Computed values

monoclinic WO3 (P21/c)
functional: PBEsol
enthalpy of formation: -2.21 eV per atom
measured: formation enthalpy = -842.9 kJ/mol

Ag2ZnSnS3Se (P1)
functional: PBEsol
enthalpy of formation: -0.38 eV per atom

Cu2Ag2In (Cm)
functional: HSE06
enthalpy of formation: -0.01 eV per atom

PdAuNi2Sn8 (I4/mmm)
functional: AM05
enthalpy of formation: -0.25 eV per atom

CsKCdO2 (C2/m)
functional: LDA
remark: doubtful: it includes the strain energy of another functional's geometry
enthalpy of formation: -1.30 eV per atom

TiNbCN (R-3m)
functional: N12
remark: doubtful: it includes the strain energy of another functional's geometry
enthalpy of formation: -1.03 eV per atom

Pt2B (P63/mmc)
functional: r2SCAN
enthalpy of formation: -0.19 eV per atom

Sc2Se (P63mc)
functional: PBEsol
enthalpy of formation: -1.05 eV per atom